{"compound": "tetragonal copper", "space_group": "I4/mmm, tetragonal", "method": "GFN1-xTB (tight binding)", "volume [Å3/atom]": 14, "experiment": "Cu (Fm-3m): volume = 11.58 Å³/atom (diffraction)"}
{"compound": "Sb16Te3", "space_group": "R-3m", "system": "+3% biaxial strain in the (0001) plane", "method": "LDA", "electronic density of states near the Fermi level (within about 0.4 eV) [states/eV per atom]": 0.249}
{"compound": "rhombohedral Cu2SSe", "space_group": "R3m, rhombohedral", "method": "PBEsol", "remark": "without LO-TO splitting", "highest Γ-point phonon frequency [cm^-1]": 316}
{"compound": "trigonal MnZnO2", "space_group": "P3m1, trigonal", "method": "rigid-ion Morse (force field)", "remark": "not the ground state", "polycrystalline shear modulus in the Voigt-Reuss-Hill approximation [GPa]": 26.63, "isotropic Young's modulus in the Voigt–Reuss–Hill (VRH) scheme [GPa]": 74.05, "elastic constant C11 [GPa]": 155.7, "elastic constant C12 [GPa]": 103.7, "elastic constant C13 [GPa]": 94.27, "elastic constant C33 [GPa]": 126.9}
{"compound": "orthorhombic TeSe", "space_group": "Imma, orthorhombic", "method": "BLYP", "remark": "doubtful: it includes the strain energy of another functional's geometry", "energy per atom referenced to the P4/mmm atomic arrangement [meV/atom]": 3.047}
{"compound": "rhombohedral GaBAsSb", "space_group": "R3m, rhombohedral", "system": "at 1 GPa", "method": "RPBE", "electronic density of states near the Fermi level (within about 0.2 eV) [states/eV per atom]": 0.373}
{"compound": "trigonal MgZn2Te3", "space_group": "P3m1, trigonal", "method": "GW (G₀W₀@PBEsol)", "computed energy band gap [eV]": 2.3}
{"compound": "monoclinic KSc2AgS4", "space_group": "P2/m, monoclinic", "method": "PBE", "electron effective mass [mₑ]": 0.70}
{"compound": "WMoSe4", "system": "two-dimensional crystal", "method": "PBE+SOC", "ionization potential (IP) [eV]": 5.0}
{"compound": "In2GaAlO6", "space_group": "Cm", "method": "PBEsol", "volume [Å3/atom]": 12}
{"compound": "tetragonal tantalum tetratelluride", "space_group": "P4/mcc, tetragonal", "system": "-2.4% biaxial strain in the (001) plane", "method": "PBE", "volume [Å3/atom]": 30, "experiment": "unstrained TaTe4 (P4cc): volume = 28.89 Å³/atom (diffraction)"}
{"compound": "monoclinic WV3SeTe7", "space_group": "Pm, monoclinic", "system": "+1% biaxial strain in the (001) plane", "method": "r2SCAN+rVV10", "volume [Å3/atom]": 25}
{"compound": "monoclinic Sn2Si3O10", "space_group": "C2, monoclinic", "method": "PBE", "remark": "doubtful: it relaxed to a cell whose proportions differ from the given one's by over 8%", "electron effective mass [mₑ]": 0.81}
{"compound": "tetragonal Cu3Co", "space_group": "P4/mmm, tetragonal", "method": "vdW-DF-C09", "magnetic moment [μB per atom]": 0.3}
{"compound": "Zr3Ge3N8", "space_group": "Imm2", "system": "-1% uniaxial strain along [001]", "method": "PBEsol", "remark": "doubtful", "directional harmonic mean hole mass ⟨1/mh*⟩⁻¹ [mₑ]": 2.849}
{"compound": "trigonal ZrTaN2", "space_group": "P-3m1, trigonal", "method": "PBEsol", "electronic density of states near the Fermi level (within about 0.2 eV) [states/eV per atom]": 0.406, "Fermi-surface average of vF [10⁵ m/s]": 4.956}